DFT results

## ordered Sn0.5Si0.5O2 (Cmmm), -1.2% biaxial strain in the (010) plane
rigid-ion Morse (force field) results
remark: without LO-TO splitting
top optical phonon: 964 cm-1

## wurtzite InAs (P63mc), -2% uniaxial strain along [1-100]
GGA-PBE results
remark: without LO-TO splitting
top optical phonon: 204 cm-1
measured: InAs (P63mc): highest zone-centre phonon 217.2 cm⁻¹ (nanostructure, 78 K, Raman scattering)

## TaTeSe, two-dimensional crystal
GGA-PBE results
remark: without LO-TO splitting
top optical phonon: 233 cm-1

## Bi2SbSe3 (P3m1)
LDA results
remark: without LO-TO splitting
top optical phonon: 187 cm-1

## InAlSb2 (R3m), on the lattice of GaAlSb2
PET-MAD-S 1.6 (machine-learned potential) results
remark: without LO-TO splitting
top optical phonon: 339 cm-1

## NiAs-type manganese selenide (P6_3/mmc), +2% biaxial strain in the (0001) plane
GGA-PBE results
remark: without LO-TO splitting
top optical phonon: 188 cm-1

## ordered Ti0.5Hf0.5Si (Pmmm)
LDA results
remark: without LO-TO splitting
top optical phonon: 366 cm-1

## NaLuS2 (R-3m), +3.6% shear strain between [1-100] and [11-20]
PET-OMat-S (machine-learned potential) results
remark: without LO-TO splitting
top optical phonon: 279 cm-1

## ordered Ga0.5Al0.5Sb (Cm)
PET-OMat-S+D3(BJ) (machine-learned potential) results
remark: without LO-TO splitting
top optical phonon: 327 cm-1

## vacancy-ordered double perovskite cesium hexaiodostannate, +1% biaxial strain in the (110) plane
PBE+D3 results
remark: without LO-TO splitting
top optical phonon: 144 cm-1

## wolframite-type ScTaO4 (P2/c), -1.5% biaxial strain in the (001) plane
GGA-PBEsol results
remark: without LO-TO splitting
top optical phonon: 834 cm-1

## Tl3SbTe3 (R3m)
GGA-PBEsol results
remark: without LO-TO splitting
top optical phonon: 154 cm-1

## B1 hafnium nitride
GGA-PBEsol results
remark: without LO-TO splitting
top optical phonon: 513 cm-1

## ordered CuIn0.5Ga0.5O2 (P-3m1), +2.4% uniaxial strain along [1-100]
MACE-MPA-0 (machine-learned potential) results
remark: without LO-TO splitting
top optical phonon: 656 cm-1

## MoTe2 (molybdenum ditelluride), two-dimensional crystal, +4% biaxial strain in its plane
GGA-PBEsol results
remark: without LO-TO splitting
top optical phonon: 286 cm-1

## PbBr2 (lead(II) bromide) (Cmce), -1% biaxial strain in the (001) plane
rev-vdW-DF2 results
remark: without LO-TO splitting
top optical phonon: 148 cm-1